Computed values

Calculations on Mo₂VReTe₈ (No. 44) with HSE06 yield a computed largest gap near EF of 0.900 eV and a computed energy separation between the highest filled and lowest empty states of 0.900 eV. Calculations on neutral antisite yttrium on the lanthanum sublattice (site 2 of 3) in La₃YO₆ (No. 187) (cell size N_atoms = 30) with HSE06 yield a computed largest gap near EF of 2.916 eV and a computed energy separation between the highest filled and lowest empty states of 2.916 eV. Calculations on a neutral vacant oxygen site (4-fold site) in Na₂Li₂IrO₄ (No. 12) (cell size N_atoms = 27) with HISS (remark: doubtful) yield a computed largest gap near EF of 1.325 eV. In the lab, undoped ZrO2 (P21/c) shows a band gap of 5.5 eV. Calculations on sodium on the zirconium site in m-zirconia (1-in-8 replacement) with HISS (remark: doubtful) yield a computed largest gap near EF of 3.240 eV. With PBEsol, we obtain for Al₇As₅Sb₂ (No. 160) a computed largest gap near EF of 0.420 eV and a computed energy separation between the highest filled and lowest empty states of 0.420 eV. With HSE06, we obtain for sulfur on the oxygen site (site 3 of 3) in gadolinium pyrogermanate (No. 12) (1-in-21 replacement) a computed largest gap near EF of 4.690 eV, a computed energy separation between the highest filled and lowest empty states of 4.690 eV, a total spin moment ms of the cell of 42 μB and a largest single-site spin moment (m_max) of 6.931 μB. Calculations on a neutral vacant oxygen site in Cs₅AgO₂Te (No. 123) (cell size N_atoms = 36) with HSE06 yield a computed largest gap near EF of 1.145 eV and a computed energy separation between the highest filled and lowest empty states of 1.091 eV. Calculations on Pb2Sn4S3Se3 (P-3m1) with AM05 (remark: doubtful: the k-points may have missed a band edge, or a crossing of bands) yield a computed largest gap near EF of 0.284 eV and a computed energy separation between the highest filled and lowest empty states of 0.284 eV. In the lab, undoped PtS (P42/mmc) shows an optical gap of 0.8 eV (298 K). Calculations on chromium on the platinum site (site 3 of 3) in platinum(II) sulfide (No. 84) (1-in-16 replacement) with CAM-B3LYP yield a computed largest gap near EF of 4.143 eV, a computed energy separation between the highest filled and lowest empty states of 4.143 eV, a total spin moment ms of the cell of 4 μB and a largest single-site spin moment (m_max) of 3.601 μB. In experiments on undoped MgTi2O5 (Cmcm), the band gap is 3.6 eV (298 K). Calculations on arsenic on the magnesium site in karrooite (magnesium dititanate) (1-in-6 replacement) with r2SCAN yield a computed largest gap near EF of 1.984 eV and a computed energy separation between the highest filled and lowest empty states of 0.033 eV. With HSE06+D3(BJ), we obtain for arsenic on the sulfur site (site 1 of 2) in 3R-molybdenum disulfide (5.56% As substitution) a computed largest gap near EF of 0.877 eV and a computed energy separation between the highest filled and lowest empty states of 0.000 eV. With LDA, we obtain for Cl substituting for O in SrScPO (Pmc21) (1 in 8) a computed largest gap near EF of 1.007 eV and a computed energy separation between the highest filled and lowest empty states of 0.000 eV. Calculations on a 2D form of indium sulfide with HSE06 yield a computed largest gap near EF of 2.821 eV and a computed energy separation between the highest filled and lowest empty states of 2.821 eV. With HSE06, we obtain for Ag substituting for Zn in Cs2ZnSi (Cmcm) (1 in 8) a computed largest gap near EF of 0.965 eV and a computed energy separation between the highest filled and lowest empty states of 0.000 eV. With r2SCAN, we obtain for Hg₂Zn₄SeTe₅ (No. 8) a computed largest gap near EF of 0.663 eV and a computed energy separation between the highest filled and lowest empty states of 0.663 eV. Calculations on a neutral vacant sulfur site (site 2 of 8) in Mg₂HgZn₅S₈ (No. 156) (cell size N_atoms = 64) with HSE06 yield a computed largest gap near EF of 1.819 eV and a computed energy separation between the highest filled and lowest empty states of 1.819 eV. With BEEF-vdW, we obtain for Cd₂Zn₂SeTe₃ (No. 6) a computed largest gap near EF of 0.786 eV and a computed energy separation between the highest filled and lowest empty states of 0.786 eV. With HSEsol, we obtain for a neutral vacant aluminum site (site 2 of 2) in InGa₅Al₂N₈ (No. 111) (cell size N_atoms = 32) (remark: doubtful: the k-mesh, or the interpolation on it, may be too coarse) a computed largest gap near EF of 1.394 eV, a computed energy separation between the highest filled and lowest empty states of 0.000 eV, a total spin moment ms of the cell of 0.999 μB and a largest single-site spin moment (m_max) of 0.189 μB. In experiments on Mg2GeO4 (spinel, Fd-3m), the optical gap is 5.1 eV (film, spectroscopic ellipsometry). Calculations on the neutral oxygen self-interstitial in magnesium orthogermanate (No. 55) (cell size N_atoms = 28) with M05 yield a computed largest gap near EF of 6.185 eV and a computed energy separation between the highest filled and lowest empty states of 6.185 eV. With HSE06, we obtain for Ga4Al2N3P3 (P2) a computed largest gap near EF of 0.264 eV and a computed energy separation between the highest filled and lowest empty states of 0.264 eV. With HSE06, we obtain for a neutral vacant oxygen site (4-fold site) in Li₂BaMnV₂O₈ (No. 147) (cell size N_atoms = 42) a computed largest gap near EF of 2.159 eV, a computed energy separation between the highest filled and lowest empty states of 2.159 eV, a total spin moment ms of the cell of 15 μB and a largest single-site spin moment (m_max) of 4.356 μB. Experimentally, undoped SnO2 (P42/mnm) has a band gap of 3.6 eV (bulk). With DD-r²SCANH, we obtain for molybdenum on the tin site in rutile tin dioxide (1-in-8 replacement) (remark: doubtful) a computed largest gap near EF of 1.988 eV. With HSE06, we obtain for fluorine on the chlorine site in Ba₄SbTe₂Cl (No. 139) (1-in-5 replacement) a computed largest gap near EF of 1.354 eV and a computed energy separation between the highest filled and lowest empty states of 1.354 eV. Calculations on Br substituting for O (2-fold site) in BaSi4O9 (P-6c2) (1 in 18) with optB86b-vdW yield a computed largest gap near EF of 1.809 eV and a computed energy separation between the highest filled and lowest empty states of 0.811 eV.